Computed values

When unstrained NbN (phase not stated) is measured, the electron–phonon coupling constant is 0.95 (femtosecond pump-probe reflectivity). PBEsol gives WC-type niobium nitride (applied [11-20]–[1-100] shear of +4.5%) (remark: doubtful) a dimensionless electron–phonon coupling λel-ph of 0.090 and an electron mean free path at 300 K of 26.54 nm. r2SCAN gives InBiSb2O6 (Pc) a V/N of 18.1 Å³ per atom. PBEsol predicts that Mo2ZrHf (#123) has a compression modulus of 168 GPa. rVV10 predicts that Ga3AlSe4F4 (#156) (remark: without LO-TO splitting) has a highest-frequency Γ mode without LO–TO splitting of 762 1/cm. PBEsol gives GeSi7 (#156) a calculated VBM–CBM gap of 0.26 eV. PBEsol predicts that Cu2NiSi (#139) (remark: without LO-TO splitting) has a highest-frequency Γ mode without LO–TO splitting of 287 1/cm. PET-OMat-S+D3(BJ) (machine-learned potential) gives HgMgS2 (#26) a Voigt–Reuss–Hill shear modulus of 15.28 GPa, a Young's modulus (Voigt–Reuss–Hill average) of 42.13 GPa, an energy difference ΔE with respect to the R-3m phase of -24.14 meV/atom, a νH of 0.378, a longitudinal acoustic velocity (polycrystalline average) of 3.948 km s⁻¹ and a polycrystalline transverse sound velocity of 1.748 km s⁻¹. r2SCAN+D3(BJ) gives Sc3S4 (#139) ((100)-plane biaxial strain: +1.6%, cell clamped out of plane) a calculated VBM–CBM gap of 0.00 eV. HSE03 gives Sc2SiGeO7 (#8) a calculated VBM–CBM gap of 6.18 eV. Experimentally, Ti3Cu (P4/mmm) has a volume of 15.53 Å³/atom (diffraction). rMS-RPBEl predicts that Ti3Cu (P4/mmm) has a V/N of 15.9 Å³ per atom. r2SCAN+SOC gives RuTa2CN2 (#6) a DOS near EF (about ±0.2 eV) of 0.485 states/eV per atom. PBEsol gives Ni3IrHf2 (#166) an elastic modulus C33 of 334.5 GPa, an elastic modulus C44 of 104.7 GPa, a product of resistivity and electron mean free path, averaged over directions of 12.75 10⁻¹⁶ Ω m², an ab-plane ρ × λ of 12.76 10⁻¹⁶ Ω m², a ρλ figure of merit for c-axis transport of 12.72 10⁻¹⁶ Ω m² and a νH of 0.299. r2SCAN gives ScTiFe2Re2 (Imm2) (remark: doubtful) a formation energy from the elements of -0.20 eV atom⁻¹. HISS gives CdNi6Nb (#123) a DOS near EF (about ±0.2 eV) of 0.300 states/eV per atom. r2SCAN predicts that Al3CuBa (#107) has a ρ(300 K) of 23.0 μΩ cm. OFR2 gives Pb2Cu2Zr (#139) (fixed ZrCu2Ge2 cell) a DOS near EF (about ±0.2 eV) of 0.346 states/eV per atom. rVV10 predicts that SnTi2S5Se (#156) has a compression modulus of 40 GPa. PBEsol predicts that InCl (indium(I) chloride) (#63) has a calculated VBM–CBM gap of 0.73 eV. LDA gives Ge5SSe3Te (#160) (remark: doubtful: it relaxed to a cell whose proportions differ from the given one's by over 8%) a directionally averaged hole effective mass (harmonic mean) of 0.105 m0. PBEsol gives In2MgSeSTe2 (#1) a directionally averaged hole effective mass (harmonic mean) of 0.241 m0, a Voigt–Reuss–Hill shear modulus of 13.80 GPa, a Young's modulus (Voigt–Reuss–Hill average) of 35.46 GPa, a highest Γ-point phonon frequency of the simulation cell of 312.7 1/cm, a ΔE_mix vs. C2 MgIn2Se2Te2 and C2 MgIn2S2Te2 of 0.245 meV/atom and a νH of 0.284. PET-OMAD-S+D3(BJ) (machine-learned potential) gives Y2Se2Te (#71) a V/N of 29.0 Å³ per atom. r2SCAN predicts that AuGaSe2 (R-3m) has a formation energy from the elements of -0.34 eV atom⁻¹. PBEsol predicts that Cd4SSe3 (#166) has a formation energy from the elements of -0.49 eV atom⁻¹. In the lab, BS (rhombohedral, gamma-GaS type, R-3m) shows a highest zone-centre phonon of 1047 cm⁻¹ (powder, 300 K, Raman spectroscopy). PBEsol+D3(BJ) gives BS (boron monosulfide) (#164) (remark: without LO-TO splitting) a highest-frequency Γ mode without LO–TO splitting of 1047 1/cm. HSE06 predicts that W2MoPt (P4/mmm) has a formation energy from the elements of 0.02 eV atom⁻¹. PBEsol predicts that Mg4Au (#139) has a formation energy from the elements of -0.24 eV atom⁻¹. MACE-MPA-0 (machine-learned potential) gives FeAlSr6O2 (#225) (uniaxial [111] strain of -0.5%) a strain-induced change in total energy of 0.164 meV/atom and a tension-positive uniaxial stress of -0.372 GPa. PBEsol gives ZnGe (#12) a calculated VBM–CBM gap of 0.00 eV. MACE-MPA-0 (machine-learned potential) gives GaIn3O6 (#146) a formation energy from the elements of -1.77 eV atom⁻¹. MACE-MPA-0 (machine-learned potential) gives Al3Ru4Zr (#123) a Voigt–Reuss–Hill shear modulus of 102.6 GPa, a Young's modulus (Voigt–Reuss–Hill average) of 260.9 GPa, an elastic modulus C11 of 316.1 GPa, an elastic modulus C12 of 127.7 GPa, an elastic modulus C13 of 113.8 GPa and an elastic modulus C33 of 373.8 GPa. HISS gives InScCu4 (F-43m) a DOS near EF (about ±0.2 eV) of 0.064 states/eV per atom. PET-MAD-S 1.6 (machine-learned potential) predicts that AuPO4 (gold(III) phosphate) (#82) has a compression modulus of 68 GPa.